| crystal | space group | case | functional | remark | result | measured |
|---|---|---|---|---|---|---|
| ordered PbZr0.5Hf0.5O3 | No. 99 | - | GGA-PBE | - | mass density 8.758 g/cm^3; avg. NN distance r_NN 2.151 Å; a 5.886 Å; c-axis lattice parameter 4.270 Å; shortest Pb nearest-neighbor distance 2.586 Å | - |
| rock-salt LaS | Fm-3m | - | GGA-PBEsol | - | mass density 5.799 g/cm^3; avg. NN distance r_NN 2.903 Å; a 5.807 Å; ⟨d_NN⟩ (S site, 6-fold coordination) 2.903 Å | density 5.75 g/cm³ (293 K), a = 5.788 Å (diffraction) |
| ordered Ga0.2Sc0.8N | No. 87 | - | GGA-PBEsol | - | mass density 4.887 g/cm^3; avg. NN distance r_NN 2.201 Å; a 6.992 Å; c-axis lattice parameter 4.442 Å; ⟨d_NN⟩ (Ga site, 6-fold coordination) 2.209 Å | - |
| ordered In0.125Al0.875N | No. 6 | - | GGA-PBE | - | mass density 3.837 g/cm^3; avg. NN distance r_NN 1.911 Å; a 5.518 Å; lattice constant b 3.176 Å; c-axis lattice parameter 10.26 Å; lattice parameter β (conventional cell) 90.01 degrees | - |
| titania-II | - | - | r²SCAN | - | mass density 4.307 g/cm^3; avg. NN distance r_NN 1.881 Å; a 4.549 Å; lattice constant b 5.515 Å; c-axis lattice parameter 4.910 Å; ⟨d_NN⟩ (Ti site, 7-fold coordination) 2.136 Å | density 4.33 g/cm³ (columbite TiO2-II), a = 4.531, b = 5.501, c = 4.906 Å (powder, on the paper's own axes) |
| GeGa4Te7 | No. 164 | - | rev-vdW-DF2 | - | mass density 6.415 g/cm^3; avg. NN distance r_NN 2.821 Å; a 4.108 Å; c-axis lattice parameter 22.04 Å; ⟨d_NN⟩ (Ga site, 6-fold coordination) 2.892 Å | - |
| Ni5PdFeCo | No. 123 | - | GGA-PBEsol | - | mass density 9.559 g/cm^3; avg. NN distance r_NN 2.465 Å; a 3.564 Å; c-axis lattice parameter 7.038 Å; ⟨d_NN⟩ (Co site, 12-fold coordination) 2.472 Å | - |
| In2BPAs2 | No. 119 | - | GGA-PBE | - | mass density 5.122 g/cm^3; avg. NN distance r_NN 2.389 Å; a 3.926 Å; c-axis lattice parameter 17.72 Å; ⟨d_NN⟩ (B site, 4-fold coordination) 2.251 Å | - |
| orthorhombic germanium monosulfide | No. 62 | - | rev-vdW-DF2 | - | mass density 4.176 g/cm^3; avg. NN distance r_NN 2.461 Å; a 10.56 Å; lattice constant b 3.685 Å; c-axis lattice parameter 4.276 Å; shortest Ge nearest-neighbor distance 2.461 Å | density 4.2 g/cm³ (orthorhombic, B16 type), a = 10.494, b = 3.642, c = 4.305 Å (orthorhombic layered, single crystal, 300 K, single-crystal XRD, on the paper's own axes) |
| TaSnSeTe3 | No. 156 | - | rev-vdW-DF2 | - | mass density 7.499 g/cm^3; avg. NN distance r_NN 2.860 Å; a 3.688 Å; c-axis lattice parameter 14.32 Å; ⟨d_NN⟩ (Sn site, 6-fold coordination) 3.001 Å | - |
| In2Mn2O7 | Fd-3m | spins alternating (001) planes | GGA-PBEsol | - | mass density 6.549 g/cm^3; avg. NN distance r_NN 1.942 Å | - |
| RhMo | No. 166 | - | GGA-PBEsol | - | mass density 11.50 g/cm^3; avg. NN distance r_NN 2.721 Å; a 2.721 Å; c-axis lattice parameter 13.43 Å; ⟨d_NN⟩ (Rh site, 12-fold coordination) 2.728 Å | - |
| Ba2PSbTe6 | No. 225 | - | LDA | - | mass density 5.958 g/cm^3; avg. NN distance r_NN 2.905 Å; a 11.00 Å; ⟨d_NN⟩ (Te site, 2-fold coordination) 2.749 Å | - |
| GaPO4 (gallium orthophosphate) | No. 82 | - | r²SCAN | - | mass density 3.049 g/cm^3; avg. NN distance r_NN 1.580 Å; a 4.914 Å; c-axis lattice parameter 7.431 Å; ⟨d_NN⟩ (Ga site, 4-fold coordination) 1.826 Å | GaPO4 (trigonal, P3121): density 3.567 g/cm³ |
| Ga2AsSb | P3m1 | - | GGA-PBE | - | mass density 5.179 g/cm^3; avg. NN distance r_NN 2.553 Å; a 4.226 Å; c-axis lattice parameter 6.968 Å; ⟨d_NN⟩ (Ga site, 4-fold coordination) 2.598 Å | - |
| ZrTiGe | No. 63 | - | GGA-PBEsol | - | mass density 6.559 g/cm^3; avg. NN distance r_NN 2.655 Å; a 3.820 Å; lattice constant b 10.03 Å; c-axis lattice parameter 5.595 Å; ⟨d_NN⟩ (Zr site, 12-fold coordination) 3.079 Å | - |
| ordered Cd0.2Hg0.8S | No. 44 | - | r²SCAN | - | mass density 6.860 g/cm^3; avg. NN distance r_NN 2.561 Å; a 4.195 Å; lattice constant b 20.95 Å; c-axis lattice parameter 5.921 Å; ⟨d_NN⟩ (S site, 4-fold coordination) 2.566 Å | - |
| InGa5N6 | No. 10 | - | GGA-PBE | - | mass density 7.170 g/cm^3; avg. NN distance r_NN 2.077 Å; a 5.485 Å; lattice constant b 3.052 Å; c-axis lattice parameter 7.576 Å; lattice parameter β (conventional cell) 91.47 degrees | - |
| AlGaIn4P6 | No. 156 | - | GGA-PBEsol | - | mass density 4.342 g/cm^3; avg. NN distance r_NN 2.459 Å; a 4.045 Å; c-axis lattice parameter 20.02 Å; mean distance between the P site and its first-shell neighbors 2.483 Å | - |
| SnSi3O8 | P3 | - | GGA-PBE | - | mass density 2.543 g/cm^3; avg. NN distance r_NN 1.649 Å; a 5.246 Å; c-axis lattice parameter 9.065 Å; ⟨d_NN⟩ (Sn site, 4-fold coordination) 1.943 Å | - |
| Zn4Mn3Cr | No. 123 | - | GGA-PBEsol | not the ground state | mass density 7.668 g/cm^3; avg. NN distance r_NN 2.560 Å; a 5.916 Å; c-axis lattice parameter 2.960 Å; ⟨d_NN⟩ (Cr site, 14-fold coordination) 2.735 Å | - |
| Pd2LaSi | No. 166 | - | GGA-PBEsol | - | mass density 8.052 g/cm^3; avg. NN distance r_NN 2.660 Å; a 4.216 Å; c-axis lattice parameter 15.27 Å; ⟨d_NN⟩ (Pd site, 6-fold coordination) 2.626 Å | - |
| cubic spinel Rh2CuO4 | - | uniaxial strain ∥ [110]: -0.75% | GGA-PBEsol | - | mass density 7.277 g/cm^3; avg. NN distance r_NN 2.005 Å; shortest bond length from Rh to its first coordination sphere 2.030 Å; longest center-to-vertex distance in the Rh coordination polyhedron 2.032 Å | - |
| cuprite copper(I) oxide | - | -1.2% (110) biaxial strain | GGA-PBEsol | - | mass density 6.284 g/cm^3; avg. NN distance r_NN 1.832 Å; shortest bond length from O to its first coordination sphere 1.831 Å; longest center-to-vertex distance in the O coordination polyhedron 1.833 Å; (110) out-of-plane strain 2.208 % | unstrained Cu2O (cubic, Pn-3m): density 6 g/cm³ (298 K) |